Q: What does VASP (PBEsol with hybrid band edges) give for Ga-doped (10^20.11 cm⁻³) GeSi with x_Si = 50% and a growth temperature of 720 °C (remark: in holes, at the solubility limit)?
A: The log10 of the doping limit per cm³ is 19.92.

Q: What does HSE06 defect energies in mass action give for 4H-SiC, doped with 10^19.4 cm⁻³ Ga, grown at 1200 °C with anion share 1 (remark: in holes, at the solubility limit)?
A: The log10 of the doping limit per cm³ is 15.84.

Q: What does our DFT code (PBEsol) give for In2O3: In2O3 with 2 Ga, 1 O and 1 Si added, and 3 In removed, in charge state −1, structure c06f13?
A: The energy from the start is -0.03 eV.

Q: What does r2SCAN+rVV10 give for Li₃HoCl₆ (10-10) [P321]?
A: The adsorption energy of CO by the try's functional is -0.67 eV.

Task: estimate the hybrid DFT (HSE06) result for fluorite neptunium(IV) oxide.
Answer: formation energy -3.7 eV/atom
When it is measured, the formation enthalpy is -1070 kJ/mol, or -3.71 eV/atom (298 K).

Task: estimate the evGW0 from r2SCAN result for ZnGa2O4 [R3m].
Answer: least direct gap by evGW0 4.76 eV

Task: estimate the VASP (LAK) result for Mg2ZnCdSe4 on GaInAs2 at +0% strain, cation first (remark: positive if it keeps its carrier in the second material).
Answer: valence band offset 1.67 eV

Task: estimate the DFT (r2SCAN) result for zirconium nitride fluoride [P2₁/c].
Answer: net magnetic moment 0.0 μB/atom

Task: estimate the DFT (r2SCAN) result for the (111) surface of kappa-Co3AlC [Pm-3m].
Answer: surface energy 2.4 J/m2

Q: What does derived from a search for surface states (r2SCAN+rVV10) give for K3BS3 [P21/c]?
A: The share of the crystal's semilocal gap that the face keeps is 98 %.

Q: What does DFT (r2SCAN) give for Mo₂Au₆AlC (010) [Pmm2] (alternative slab cut)?
A: The surface energy is 0.8 J/m2.

Q: What does r2SCAN, with faces that a learned potential relaxed and DFT didn't give for MgZr [P-3m1] (face: (0 0 1))?
A: The formation energy of a 5 nm particle, from slabs that a learned potential relaxed and DFT didn't is 0.259 eV per atom.